DFT results

| Crystal | Space group | measured | Theory | Remark | Incompressibility [GPa] |
|---|---|---|---|---|---|
| Co₆Pd intermetallic | R3̄m | - | MEAM (force field) | - | 212 |
| Cs₅AuAsP | R3m | - | PBEsol | - | 18 |
| Ti6Sn2O | P-3m1 | - | SevenNet-l3i5 (machine-learned potential) | - | 119 |
| Pd₃NiSe₈ (palladium nickel selenide) | C2/m | - | rVV10 | - | 62 |
| Sr6N2BiSb | Fm-3m | - | PBEsol | - | 49 |
| BaSrCaLaTe4 | P2/m | - | PBEsol | - | 42 |
| Rh₄NiPdZn₆ intermetallic | I4/mmm | - | MACE-MPA-0 (machine-learned potential) | - | 150 |
| Gd₃YSc₄O₁₂ (gadolinium yttrium scandium oxide) | Pm | - | r²SCAN | - | 178 |
| Nb₃W intermetallic | R3̄m | - | PET-MAD-S 1.6 (machine-learned potential) | - | 140 |
| In₃Al₃GaP₂As₅ | Cm | - | r²SCAN | - | 70 |
| Fe₂Pd₂Ni₃Pt₃ intermetallic | P1 | - | EAM (force field) | - | 203 |
| InAl3AsSb3 | Cm | - | PBEsol | - | 54 |
| CrCo₅Ga₄ intermetallic | P4/mmm | - | PET-OMat-S (machine-learned potential) | - | 176 |
| PbSn₂SSe₂ | I4/mmm | - | PBEsol | - | 57 |
| AlVO4 | Cmcm | - | PET-OMat-S (machine-learned potential) | - | 105 |
| Li₂PbS₂Se | Cmc2₁ | - | PET-OMAD-S (machine-learned potential) | - | 29 |
| Ti₂PtSi₂ (titanium platinum silicide) | P4/mbm | - | r²SCAN | - | 181 |
| Cs₃Rb₂I₅ (cesium rubidium iodide) | C2/m | - | PET-MAD-S 1.6 (machine-learned potential) | - | 9 |
| Al₄InGaP₄As₂ | Cm | - | MACE-MPA-0 (machine-learned potential) | - | 85 |
| Co₃Pt₅ intermetallic | P4/mmm | - | MEAM (force field) | - | 242 |
| Ga₄Al₂AsSb₅ | C2 | - | PET-OMAD-S (machine-learned potential) | - | 51 |
| Ta₄Nb₄Ru intermetallic | I4/mmm | - | PET-OMat-S (machine-learned potential) | - | 194 |
| LaNiAu2 | Cmcm | - | PBEsol | - | 119 |
| Mg₅S₄Se | I4/mmm | - | PBEsol | - | 75 |
| ZnAlGaSe₄ (zinc aluminum gallium selenide) | Imma | - | r²SCAN | - | 75 |
| TaV4Si | Cmmm | - | PET-OMat-S (machine-learned potential) | - | 183 |
| Ti2NbRu3 | P4/mmm | - | HSE06 | - | 252 |
| MgBe₇C₄ (magnesium beryllium carbide) | P4̄3m | - | SG4 | - | 185 |
| BaSc₄Al₅ intermetallic | P4/mmm | - | PET-MAD-S 1.6 (machine-learned potential) | - | 60 |
| rock-salt cadmium oxide | - | bulk modulus 147 GPa (powder, high-pressure X-ray diffraction) | PBEsol | - | 146 |
| Au₄Cu₄Sn intermetallic | I4/m | - | PET-OMAD-S (machine-learned potential) | doubtful: it relaxed to a cell whose proportions differ from the given one's by over 8% | 128 |
| ZrTi3Mn2 | P4/mmm | - | PBEsol | - | 144 |